Calculated properties

| crystal | symmetry | system | method | remark | result | lab value |
|---|---|---|---|---|---|---|
| trigonal AlBi₃Ga₂ | P3̄m1 | - | GGA-PBE | - | volume per atom 27 Å3/atom | - |
| monoclinic Al₂LiNaO₄ | Pc | +1% biaxial strain parallel to (100) | GGA-PBE | - | distance from Al to its farthest first-shell neighbor 1.813 angstrom; ε⊥ (normal to the (100) plane) -0.554 % | - |
| monoclinic Ge₂N₈Si₃Sn | C2 | -2.4% biaxial strain parallel to (001) | GGA-PBE | - | energy relative to the unstrained structure 18.12 meV atom⁻¹; ⟨σ∥⟩ (tension positive) -10.41 GPa | - |
| trigonal Ge₂S₅Sc₂ | P3̄m1 | - | DFT-LDA | - | E_form -1.3 eV atom⁻¹ | - |
| orthorhombic AsClGaLi | I2₁2₁2₁ | -2% biaxial strain parallel to (010) | GGA-PBE | doubtful | distance from Ga to its farthest first-shell neighbor 2.633 angstrom | - |
| monoclinic ordered Ga₀.₇₅Al₀.₂₅N | Pm | - | GGA-PBE | - | calculated E_gap 2.2 eV | Ga0.75Al0.25N (alloy, amorphous): optical gap 4.1 eV (film, from transmission cutoff near 300 nm, UV-visible transmission) |
| orthorhombic O₄TaTi | Cmmm | - | GGA-PBEsol | - | volume per atom 11 Å3/atom | - |
| Tl2InSbS4 | P-42m | - | GGA-PBE | - | electron effective mass 0.41 mₑ | - |
| cubic CsI₃Sn | Pm3̄m | - | B3PW91 | - | calculated E_gap 0.8 eV | - |
| monoclinic BaPTe₃ | P2₁/c | - | HSE06@PBE | - | calculated E_gap 1.6 eV | - |
| cubic CsLiO₆Ta₂ | Fm3̄m | - | SevenNet-l3i5 (machine-learned potential) | - | VRH shear modulus G 106.6 GPa; Hill-averaged Young's modulus 268.2 GPa | - |
| monoclinic ordered Ga₁.₅Al₀.₅O₃ | Cm | +3% biaxial strain parallel to (001) | DFT-LDA | - | volume per atom 10 Å3/atom | - |
| tetragonal C₂SiTa₂Ti | I4mm | - | MACE-MPA-0 (machine-learned potential) | - | min. optical phonon freq. at Γ (imag. as negative) 71.38 cm-1 | - |
| cubic PbTe | Fm3̄m | at p = 4 GPa | GGA-PBEsol | - | volume per atom 31 Å3/atom | PbTe (Fm-3m) at ambient pressure: volume 33.73 Å³/atom (diffraction) |
| Ba2NbSnO6 | P4/mmm | on the lattice of Pb2NbSnO6 | GGA-PBE | - | DOS within ~0.2 eV of EF 0.254 states/eV per atom | - |
| BaCo2Bi2O | P4/mmm | -2.25% biaxial strain in the (001) plane | GGA-PBE | - | net magnetization 0.6 Bohr magnetons per atom | - |
| orthorhombic ordered Ge₀.₇₅Si₀.₂₅O₂ | Cmmm | +1% biaxial strain parallel to (100) | GGA-PBE | - | lattice parameter a 6.217 angstrom; lattice parameter b 6.325 angstrom; c lattice constant 5.771 angstrom; D_calc 5.473 g/cm3; average distance from each atom to its closest neighbor 1.856 angstrom; shortest O nearest-neighbour distance 1.815 angstrom | - |
| monoclinic SSe₂Sn₅Te₂ | Cm | - | GGA-PBEsol | - | D_calc 6.265 g/cm3; average distance from each atom to its closest neighbor 2.987 angstrom; lattice parameter a 7.411 angstrom; lattice parameter b 4.279 angstrom; c lattice constant 17.54 angstrom; angle between the a and c axes of the conventional cell 98.09 degrees | - |
| cubic NW | F4̄3m | - | GGA-PBEsol | - | D_calc 13.35 g/cm3; average distance from each atom to its closest neighbor 2.000 angstrom; lattice parameter a 4.618 angstrom; minimum distance from W to any other atom 2.000 angstrom | NW (phase not stated): density 15940 kg/m³ |
| orthorhombic Ni₂O₅Sr₃ | Immm | - | TPSS | - | net magnetization 0.1 Bohr magnetons per atom | - |
| MgO | - | +0.8% biaxial strain parallel to (111) | GGA-PBE | - | lattice parameter a 4.266 angstrom; D_calc 3.449 g/cm3; average distance from each atom to its closest neighbor 2.133 angstrom; shortest Mg nearest-neighbour distance 2.133 angstrom; distance from Mg to its farthest first-shell neighbor 2.133 angstrom; ε⊥ (normal to the (111) plane) -0.265 % | unstrained MgO (periclase, Fm-3m): a = 4.2 Å (fully sintered), density 3.6 g/cm³ (298 K) |
| monoclinic SbScTe₃ | C2/m | - | PBE+D3(BJ) | - | mean bond length between the Sc site and its 5 nearest neighbours 2.968 angstrom | - |
| tetragonal ordered InP₀.₂As₀.₈ | I4̄m2 | +3% axial strain in the [110] direction | r2SCAN meta-GGA | doubtful: the gap is so narrow that the bands may be crossed or inverted | calculated Eg^dir 0.123 eV | - |
| cubic perovskite BaO₃Zr | - | +2.4% biaxial strain parallel to (110) | GGA-PBE | - | average high-frequency dielectric constant 4.885; mean long-wavelength refractive index 2.210; min. optical phonon freq. at Γ (imag. as negative) 27.36 cm-1 | unstrained BaO3Zr (Pm-3m): electronic permittivity 4 |